DFT results

PBEsol predicts that orthorhombic CrAg5 (space group #65) (remark: without LO-TO splitting) has an ω_max(Γ) of 195 cm⁻¹.
SOGGA11 predicts that tetragonal Zr3Cu2 (space group #139) (at 4 GPa) has a calculated band gap of 0.00 eV.
r2SCAN predicts that cubic Ba2GaSbO6 (space group #225) has a crystal density of 7.132 g/cm³, a mean nearest-neighbor separation of 2.175 Å, an a-axis lattice constant of 8.060 Å and an average Sb-site bond length (6 nearest neighbors) of 2.004 Å.
PBEsol+SOC gives In2Al2N3As (space group R3m) a D(E) averaged from about 0.2 eV below to about 0.2 eV above EF of 0.158 states/eV per atom.
DD-PBE0 predicts that rhombohedral RbK2ScCl6 (space group #148) has a calculated direct band gap of 8.247 eV.
HSE06 gives rhombohedral potassium acid fluoride (space group #166) (remark: without LO-TO splitting) an ω_max(Γ) of 1464 cm⁻¹. Experimentally, KHF2 (I4/mcm) has a highest zone-centre phonon of 1450 cm⁻¹ (infrared absorption between 90 and 293 K).
LDA predicts that orthorhombic TaMoRuPt (space group #47) has a D(E) averaged from about 0.2 eV below to about 0.2 eV above EF of 0.744 states/eV per atom and a mean Fermi velocity ⟨vF⟩ of 5.631 10⁵ m/s.
SevenNet-l3i5+D3(BJ) (machine-learned potential) predicts that Sc2CuAgSe4 (space group Cm) has an atomic volume of 21.3 A^3/atom.
LDA gives tetragonal In2SeBr6 (space group #87) a bulk modulus of 27 GPa.
r2SCAN predicts that cubic MgRuIrGe (space group #216) has a λ of 0.146 and an electron MFP at 300 K of 29.34 nm.
r2SCAN predicts that tetragonal ordered In0.4Ga0.2Al0.4N (space group #119) has an atomic volume of 12.5 A^3/atom.
GFN1-xTB (tight binding) gives trigonal SbAl3P4 (space group #156) (remark: without LO-TO splitting) an ω_max(Γ) of 417 cm⁻¹.
WC gives cubic sodium tetrahydridogallate (space group #216) a harmonic mean of the directional hole effective masses of 0.751 m_0.
SCAN predicts that tetragonal AgCuZnAl (space group #99) has a D(E) averaged from about 0.2 eV below to about 0.2 eV above EF of 0.174 states/eV per atom and a mean Fermi velocity ⟨vF⟩ of 11.74 10⁵ m/s.
r2SCAN gives hexagonal NbRuPd (space group #194) a calculated band gap of 0.00 eV.
HISS predicts that monoclinic CoNi3Fe2 (space group #10) (remark: doubtful: it relaxed to a cell whose proportions differ from the given one's by over 8%) has a D(E) averaged from about 0.2 eV below to about 0.2 eV above EF of 0.229 states/eV per atom, an electron spin polarization in an energy window around EF of -17.83 % and a largest on-site spin moment of 3.511 μB.